{"compound": "Cu6BiO8 (copper bismuth oxide)", "space_group": "Fm-3m", "system": "neutral vacant Cu site (Vac_Cu), 30-atom cell", "method": "PBEsol+DMFT", "largest lasting moment of a d shell in the paramagnet [μB]": 0.802, "largest instantaneous moment of a d shell [μB]": 0.938}
{"compound": "Co2Cu2Al", "space_group": "I4/mmm", "system": "(101) surface, 8.2 Å film", "method": "DFT (PBEsol)", "density of states within about 0.2 eV of the Fermi level [states/eV per atom]": 1.026, "spin polarisation near the Fermi level [%]": -57.00, "largest spin moment on one atom [μB]": 1.519}
{"compound": "rhombohedral AlBiO3", "system": "Ag on the Al site (Ag_Al), 1 in 8", "method": "DFT (PBEsol)", "net spin moment of the cell [μB]": 2, "largest spin moment on one atom [μB]": 0.731}
{"compound": "W4C3 (tungsten carbide)", "space_group": "I4/mmm", "system": "P on the C site (P_C) (site 2 of 2), 1 in 15", "method": "HSE06 hybrid DFT", "substitution energy [eV]": 1.88}
{"compound": "CTAS (Ca3Al3Si2TaO14)", "system": "neutral vacant O site (Vac_O) (next to 1 Al and 1 Si), 46-atom cell, from the pure elements", "method": "r2SCAN meta-GGA", "defect formation energy [eV]": 6.21}
{"compound": "AlKSiO4", "space_group": "I-4", "system": "neutral vacant Al site (Vac_Al), 28-atom cell, from the pure elements", "method": "PET-OMat-S+D3(BJ) (machine-learned potential)", "defect formation energy [eV]": 13.28}
{"compound": "Pd7InGe2 (palladium indium germanide)", "space_group": "I4/mmm", "method": "OFR2", "density of states within about 0.2 eV of the Fermi level [states/eV per atom]": 0.302}
{"compound": "rhombohedral graphite (carbon)", "space_group": "R-3m", "system": "substitutional P impurity (P_C), 1 in 50", "method": "rVV10", "remark": "doubtful", "net spin moment of the cell [μB]": 0.481, "largest spin moment on one atom [μB]": 0.037}
{"compound": "half-Heusler IrNbGe", "system": "neutral Ir-on-Ge antisite (Ir_Ge), 48-atom cell", "method": "DFT (PBEsol)", "remark": "doubtful", "net spin moment of the cell [μB]": 0.496, "largest spin moment on one atom [μB]": 0.119}
{"compound": "NaLiCaMgBr6", "space_group": "R3", "method": "HSE06 hybrid DFT", "hole mass (harmonic mean over directions) [m_e]": 0.991, "energy of mixing from Li2CaMgBr6 and Na2CaMgBr6 in the R3 structure [meV/atom]": 6.816}
{"compound": "TiV3O8", "space_group": "Immm", "method": "GAM", "remark": "doubtful: it includes the strain energy of another functional's geometry", "energy of mixing from VO2 and TiO2 in the Pnnm structure [meV/atom]": 17.12}
{"compound": "Y-Ru-Al-Sn compound Y3RuAl3Sn2", "space_group": "P31m", "system": "neutral vacant Y site (Vac_Y), 27-atom cell", "method": "r2SCAN+rVV10+SOC", "density of states within about 0.4 eV of the Fermi level [states/eV per atom]": 0.422}
{"compound": "BaSrAu4", "system": "(100) film, about 7 Å thick ({11-20} on the underlying hexagonal axes), with Ni for the outermost Au", "method": "HSE06 hybrid DFT", "density of states within about 0.2 eV of the Fermi level [states/eV per atom]": 0.378, "spin polarisation near the Fermi level [%]": -21.68, "largest spin moment on one atom [μB]": 0.979}
{"compound": "Mg2Pd3Sb (magnesium palladium antimonide)", "space_group": "P-3m1", "system": "(11-20) face, 9.1 Å film", "method": "HSEsol+SOC", "remark": "doubtful: it includes the strain energy of another functional's geometry", "surface energy [J/m2]": 0.99}
{"compound": "Rb3LaCl6", "space_group": "C2/m", "method": "r2SCAN+D3(BJ)-ATM+SOC", "calculated band gap [eV]": 5.26}
{"compound": "CaPtH4 (calcium platinum hydride)", "space_group": "Immm", "system": "(100) face, 7.7 Å film", "method": "PET-MAD-S 1.6 (machine-learned potential)", "surface energy [J/m2]": 0.54}
{"compound": "GaS2 (gallium sulfide)", "space_group": "P-1", "system": "sheet, 3 layers", "method": "rVV10", "hole mass (harmonic mean over directions) [m_e]": 3.422}
{"compound": "CdMg2S2Se (100) surface", "space_group": "Cmc2_1", "system": "12.3 Å film", "method": "DFT (PBEsol)", "surface energy [J/m2]": 0.56}
{"compound": "Ni-Bi compound NiBi3", "space_group": "Pnma", "system": "(010) face, 4.1 Å film", "method": "MACE-MPA-0 (machine-learned potential)", "remark": "doubtful", "surface energy [J/m2]": 0.44}
{"compound": "PdAl", "space_group": "P213", "method": "WC", "density of states within about 0.4 eV of the Fermi level [states/eV per atom]": 0.274}
{"compound": "La-Pt-Zn compound La3Pt2Zn4", "space_group": "C2/m", "system": "Cu on the Pt site (Cu_Pt), 1 in 6", "method": "HSE06 hybrid DFT", "remark": "doubtful: it includes the strain energy of another functional's geometry", "substitution energy [eV]": 2.07}
{"compound": "U-Ni-Zn compound UNi4Zn", "space_group": "F-43m", "system": "neutral vacant Zn site (Vac_Zn), 24-atom cell, from the pure elements", "method": "HSE06 hybrid DFT", "remark": "doubtful: it includes the strain energy of another functional's geometry", "defect formation energy [eV]": 1.56}
{"compound": "Ti-V-Mo compound TiV8Mo3", "space_group": "P3m1", "system": "Ta on the Mo site (Ta_Mo) (next to 3 Mo, 1 Ti and 12 V), 1 in 9", "method": "r2SCAN meta-GGA", "lattice constant a [Å]": 4.979, "lattice constant c [Å]": 7.998, "mean distance from the doped site to its 16 nearest neighbours [Å]": 2.937, "change in volume per atom [%]": 0.445}
{"compound": "lithium manganese(III) oxide", "space_group": "Fddd", "system": "neutral Li-on-Mn antisite (Li_Mn), 32-atom cell", "method": "HSE06 hybrid DFT", "calculated widest gap near the Fermi level [eV]": 0.917, "calculated gap between filled and empty levels [eV]": 0.000, "net spin moment of the cell [μB]": 4, "largest spin moment on one atom [μB]": 3.721}
{"compound": "Ga7NAs6", "space_group": "I-4m2", "system": "In on the Ga site (In_Ga) (site 2 of 4), 1 in 14", "method": "r2SCAN+D4", "calculated widest gap near the Fermi level [eV]": 0.431, "calculated gap between filled and empty levels [eV]": 0.431}
{"compound": "KN2O2SF5", "space_group": "P21/m", "system": "P substituting for O (2-fold site), 1 in 8", "method": "DFT-LDA", "calculated gap between filled and empty levels [eV]": 0.991}
{"compound": "orthorhombic antiperovskite Sr3SiO", "method": "PBE0-1/3", "calculated band gap [eV]": 1.75, "experiment": "band gap = 0.84 eV (powder, diffuse reflectance)"}
{"compound": "cesium uranyl chloride", "space_group": "C2/m", "system": "N on the O site (N_O), 25% N", "method": "DFT (PBEsol)", "lattice constant a [Å]": 11.88, "lattice constant b [Å]": 7.576, "lattice constant c [Å]": 5.827, "mean distance from the doped site to its nearest neighbour [Å]": 1.791, "change in volume per atom [%]": -0.230}
{"compound": "V4Co2Ni3", "space_group": "Fmm2", "method": "PET-OMat-S (machine-learned potential)", "shear modulus (Hill average) [GPa]": 64.67, "Young's modulus (Hill average) [GPa]": 175.7, "highest zone-centre vibration of the computed cell [cm⁻¹]": 309.5, "energy of mixing from V4Co5 and V4Ni5 in the I4/mmm structure [meV/atom]": 6.225, "Poisson's ratio (Hill average)": 0.358, "longitudinal speed of sound in a polycrystal [km/s]": 6.104}
{"compound": "ZrTiS4", "space_group": "P2/m", "system": "sheet, 1 layer", "method": "HSE06+D3", "ionization energy [eV]": 6.68}
{"compound": "Cs2MoOCl5", "space_group": "I4mm", "system": "(100) surface, 3.6 Å film", "method": "DFT-LDA", "remark": "doubtful: it includes the strain energy of another functional's geometry", "surface energy [J/m2]": 0.21}
{"compound": "MnRu5", "space_group": "Amm2", "method": "DFT-LDA", "calculated band gap [eV]": 0.00}